Computed values

[r²SCAN+rVV10] NiAu₄ (space group I4/mmm, No. 139): heat of formation = 0.04 eV/atom
[hybrid DFT (HSE06)] Pb₇SnSe₈ (space group Fm3̄m, No. 225), -0.5% biaxial strain in the (001) plane: calculated E_gap = 0.31 eV
[DFT (r2SCAN)] PbPr2Sc2O7 (space group I4/mmm), at 2 GPa: net spin moment = 0.33 μ_B/atom
[DFT (PBEsol)] AuAl₈ (space group I4/mmm, No. 139): V/N = 16.2 Å³ per atom
[r²SCAN+D3(BJ)] TaSe₅ (space group Cmcm, No. 63), +1% biaxial strain in the (100) plane: a-axis length = 3.503 Å, b-axis lattice constant = 13.58 Å, unit-cell edge length c = 12.67 Å, volumetric mass density = 6.345 g/cm^3, average distance from each atom to its closest neighbor = 2.521 Å, minimum distance from Ta to its nearest neighbors = 2.601 Å
[optPBE-vdW] C₅H₁₆N₂O₁₀P₂ (space group P1̄, No. 2), at 1 GPa (remark: doubtful: the cell isn't fully relaxed): V/N = 8.5 Å³ per atom [measured: C5H16N2O10P2 (P-1) at ambient pressure: volume = 8.76 Å³/atom (193 K, diffraction)]
[r²SCAN+rVV10] Ag₂CoSnS₄ (space group I4̄, No. 82), +0.5% biaxial strain in the (001) plane: maximum atom-resolved spin moment = 2.353 μB
[PBEsol+D3(BJ)] In3AsSb2 (space group P-3m1), P3m1 order with 17% unlike pairs (remark: doubtful: it includes the strain energy of another functional's geometry): relative energy vs. the P3̄m1 ordering with 33% heteroatomic pairs = 0.694 meV/atom
[DFT (r2SCAN)] PbGe₁₁ (space group C222, No. 21): DOS within ~0.4 eV of E_F = 0.037 states/eV per atom
[DFT (LDA)] Mg3Zn3Se5Te (space group P3m1): directionally averaged hole effective mass (harmonic mean) = 0.305 m_0
[vdW-DF2] NiGaSi₂O₆ (space group R3, No. 146), R3 order with 46% unlike pairs (remark: doubtful: it includes the strain energy of another functional's geometry): relative energy vs. the R3 ordering with 100% heteroatomic pairs = -173.5 meV/atom
[DFT (r2SCAN)] Ba₄AlInSn₂P₂ (space group Pm, No. 6) (remark: doubtful: it includes the strain energy of another functional's geometry): heat of formation = -0.89 eV/atom
[DFT (r2SCAN)] Mn3CoSn4 (space group P4/mmm): DOS within ~0.2 eV of E_F = 0.636 states/eV per atom, spin polarization near E_F = -34.98 %, maximum atom-resolved spin moment = 3.939 μB
[hybrid DFT (HSE06)] CdSnZn₂Te₄ (space group I4̄, No. 82): a-axis length = 6.579 Å, unit-cell edge length c = 12.70 Å, volumetric mass density = 5.269 g/cm^3, average distance from each atom to its closest neighbor = 2.747 Å, minimum distance from Cd to its nearest neighbors = 2.870 Å, first-shell Cd bond distance (max.) = 2.870 Å
[DFT (r2SCAN)] iron monoxide (space group P6₃/mmc, No. 194), spins up-up-down: DOS within ~0.4 eV of E_F = 0.839 states/eV per atom, spin polarization near E_F = -24.44 %, maximum atom-resolved spin moment = 3.379 μB, relative energy ΔE (FM start = 0) = 179.9 meV per Fe atom [measured: FeO (Fm-3m): ordered moment = 4.03 μB (for Fe, for the composition Fe₀.₉₉O, at 8 K, by neutron diffraction, on a powder)]
[HSEsol] MnNi₇ (space group Fm3̄m, No. 225), at 4 GPa: calculated E_gap = 0.00 eV